DFT results

With r²SCAN, we obtain for calcium zirconium borate (space group #148) a density ρ of 3.65 g/cm3, an energy relative to competing phases of 6 meV per atom and an atomization energy per atom of 6.86 eV/atom.

Calculations on Ba2(AsO4)F (space group #14) with r2SCAN+rVV10 yield a magnetic moment per atom of 0.00 μ_B/atom.

Calculations on AgBi2GaO5 (space group #14) with r2SCAN+rVV10 yield a magnetic moment per atom of 0.00 μ_B/atom.

Calculations on MoBr3 (space group R-3c) with a test of r2SCAN+U+rVV10's magnetic order (no splitting calculated) (remark: not an altermagnet) yield a HSE06 mean altermagnetic band splitting of 0.000 eV.

Calculations on Cu3AlO6 (space group #59) with r²SCAN yield a formation energy per atom of -1.23 eV/atom.

Calculations on C-type lutetium disilicate with r²SCAN yield a calculated band gap of 5.31 eV. Experimentally, it has an optical gap of 7.15 eV (10 K, exciton peak in synchrotron VUV luminescence excitation).

Calculations on Ba2HgSb2 (space group #72) with r²SCAN yield a shear modulus G of 16 GPa and a Young's modulus of 41 GPa.

With r²SCAN, we obtain for LiMg2Cr8GaC4 (space group #40) a magnetic moment per atom of 0.00 μ_B/atom.